Gd2Zn2Cu in C2/m
functional: vdW-DF-cx+U
density of electronic states g(E) within roughly 0.2 eV on either side of the Fermi level: 0.809 states/eV per atom
spin polarisation in the vicinity of the Fermi level: 11.06 %
maximum spin magnetic moment on a single atom: 7.010 μB

Ta4Ir5Sb5 in I-4
functional: HSE06
mean atomic volume: 20.8 Å^3/atom

ReVS2Se2 in P-6m2
functional: r²SCAN+rVV10
net magnetic moment μ: 0.23 μB per atom

MgCdSe2 in Amm2, -0.5% biaxial strain in the (100) plane
functional: SOGGA
mean atomic volume: 27.6 Å^3/atom

post-perovskite magnesium metagermanate in Cmcm, +2% (100) biaxial strain
functional: r²SCAN
mean atomic volume: 9.4 Å^3/atom
lab value: unstrained MgGeO3 (C2/c): volume = 10.88 Å³/atom (293 K, diffraction)

C5H14ClN3 in P21/c, at 2 GPa
functional: HSE06+D3
mean atomic volume: 7.7 Å^3/atom
lab value: C5H14ClN3 (P21/c) at ambient pressure: volume = 8.96 Å³/atom (143 K, diffraction)

BaYPdNiO5 in P4mm
functional: MACE-MPA-0 (machine-learned potential)
mean atomic volume: 13.6 Å^3/atom

C4H20Cl6Ir2O6 in P-1, +0.8% biaxial strain in the (001) plane
functional: r²SCAN+D3(BJ)
remark: doubtful
orientationally averaged effective hole mass (harmonic average): 7.301 m₀

Rb2NiF5 in P4/mmm, no spin
functional: WC
remark: doubtful: it includes the strain energy of another functional's geometry
ΔE relative to the ferromagnetic (FM) start: 1.05 meV per Ni atom

RuBi2 in Fm-3m
functional: vdW-DF3-opt1
E_form: 0.24 eV per atom

La3Pd4Ag4 in Immm
functional: HSE06
density of electronic states g(E) within roughly 0.4 eV on either side of the Fermi level: 0.410 states/eV per atom

Cr5Fe in Cmmm
functional: GGA-PBEsol
remark: without LO-TO splitting
highest-frequency Γ mode without LO–TO splitting: 324 cm⁻¹

Sn3Hg3Se2Te4 in Cm
functional: r²SCAN+rVV10
E_form: -0.21 eV per atom

AuCoO2 in R-3m
functional: PBEsol+SOC
remark: doubtful: the gap is so narrow that the bands may be crossed or inverted
computed Eg^dir: 0.540 eV

HfZrInAl in P4mm
functional: r²SCAN+SOC
computed energy gap: 0.00 eV

Pt4CoNi in P4/nmm, +3% shear strain between [110] and [001]
functional: HSE06
density of electronic states g(E) within roughly 0.4 eV on either side of the Fermi level: 0.372 states/eV per atom
spin polarisation in the vicinity of the Fermi level: -16.13 %
maximum spin magnetic moment on a single atom: 2.441 μB
E(ε) − E(0): -3.513 meV atom⁻¹
σ_shear: 2.377 GPa